Calculated properties

Hf3TiCN3 (Pm-3m) | SOGGA | volume per atom 11 Å^3/atom
Pb3SrNb2O9 (P-3m1) | r²SCAN+rVV10 | volume per atom 16 Å^3/atom
TiTaNbIr (F-43m) | r²SCAN (remark: without LO-TO splitting) | maximum zone-center phonon frequency (no LO-TO splitting) 259 cm-1
O3-NaScO2 | PBEsol | bulk modulus B_0 111 GPa
BeGeN2 (I-42d) | LDA | computed band gap 3.1 eV; vs lab value: BeGeN2 (Pmc21): band gap = 4.9 eV (powder, diffuse reflectance)
Sr2HgO2Cl2 (C2/m) | LDA | volume per atom 20 Å^3/atom
Ta4AlW5 (P4/mmm) | EAM (force field) | minimum optical phonon frequency ω_min at the Γ point (imaginary modes negative) 47.84 cm-1
Cd4SeTe3 (Pm), -0.5% (001) biaxial strain | HSE06 | computed band gap 1.3 eV
CdSnTe2 (R-3m) | r²SCAN | basal-plane resistivity scaling figure of merit (ρ_0λ) 62.02 10⁻¹⁶ Ω m² | product of resistivity and electron mean free path along the c direction 56.31 10⁻¹⁶ Ω m²
Co2Al2Si (P-3m1) | HSE06 (remark: without LO-TO splitting) | maximum zone-center phonon frequency (no LO-TO splitting) 395 cm-1
ScTaAg8 (P4/m) | r²SCAN | theoretical density 10.41 g/cm^3 | average nearest-neighbour interatomic distance 2.866 Å | cell parameter a 6.566 Å | c lattice constant 4.030 Å | Ta-site bond length averaged over the 12 nearest neighbours 2.882 Å
Sc2TeSe (P-6m2) | r²SCAN | phonon-limited basal-plane resistivity at room temperature 57.62 μΩ cm | 300 K lattice-scattering resistivity along c 42.64 μΩ cm | electron-phonon mass enhancement parameter λ 0.303 | electron mean free path (EMFP) at room temperature 4.912 nm
W3VSe4Te4 (Pmm2) | r²SCAN | density of states within about 0.4 eV of the Fermi energy 0.272 states/eV per atom
Ba3SrBi2O (Immm) | LDA | conduction-band effective mass 0.14 m_e
Ba3P2O2Se6 (P-3m1), +0.75% (0001) biaxial strain | r²SCAN | volume per atom 28 Å^3/atom
Ti4PdAu (Cmmm) | r²SCAN | density of states within about 0.2 eV of the Fermi energy 0.544 states/eV per atom